Calculated properties

hexagonal Sn2CoLa6 (P-62m) by DFT-HSE06 → calculated E_gap 0.00 eV
rhombohedral PbLa2I2 (R-3m), -1% biaxial strain parallel to (001) by M05-2X → calculated E_gap 2.68 eV
monoclinic Al3InN3P (Cm) by PET-OMat-S (machine-learned potential) → formation energy from the elements -0.66 eV/atom
orthorhombic CrCl2 (Cmc21) by rVV10 (remark: not the ground state) → magnetization M 1.33 μ_B/atom
trigonal Al3CuNi2 (P3m1), cell parameters taken from Ni2AgAl3 by AM05 → calculated E_gap 0.00 eV
hexagonal ZnPbSSe (P63mc) by DFT (LDA) → conduction-band effective mass 0.39 m_0
rhombohedral Ru3VNbSi2 (R3m) by PET-OMAD-S (machine-learned potential) → G_VRH 98.82 GPa, Young's modulus E in the Hill approximation 259.1 GPa, c11 372.1 GPa, c12 161.6 GPa, c13 158.1 GPa, c33 356.9 GPa
triclinic C16H4Cl4N4 (P-1), -0.5% biaxial strain parallel to (001) by HSE06+D3(BJ) (remark: doubtful) → hole effective mass mh* harmonically averaged over directions 1.210 m_0
orthorhombic V2ZrC2 (Immm) by DFT-PBEsol → DOS within ~0.2 eV of EF 0.367 states/eV per atom
rhombohedral GaHf2N (R-3m), uniaxially strained by -1% along [11-20] by DFT-r2SCAN → DOS within ~0.2 eV of EF 0.338 states/eV per atom, average band velocity magnitude at EF 5.621 10⁵ m/s, strain energy per atom 1.265 meV/atom, uniaxial normal stress (compression negative) -2.524 GPa
rhombohedral CuNi2Co2 (R3m) by EAM (force field) → c44 61.56 GPa, Poisson's ratio νH in the Hill approximation 0.309, longitudinal acoustic velocity (polycrystalline average) 5.412 km/s, polycrystalline transverse sound velocity 2.843 km/s, Debye temperature from elastic constants 423.5 K
tetragonal SnPbTe2 (P4/mmm), -1.5% biaxial strain parallel to (001) by DFT-PBEsol → strain energy per atom 6.504 meV/atom, half-trace of the in-plane stress tensor (compression negative) -2.238 GPa
C14H24Si2 (C2/m) by rVV10 → V/N 9.5 A^3/atom; vs measured: volume = 10.27 Å³/atom (173 K, diffraction)
cubic Pt3Co (Pm-3m), +2% biaxial strain parallel to (110) by mTASK → magnetization M 0.78 μ_B/atom; vs measured: unstrained Co0.25Pt0.75 (Pm-3m): saturation moment per atom = 0.7 μB
SnTeSe (P-3m1) by rev-vdW-DF2 → V/N 28.0 A^3/atom
tetragonal ordered Hf0.75Ti0.25Fe (P4/mmm) by WC → V/N 14.4 A^3/atom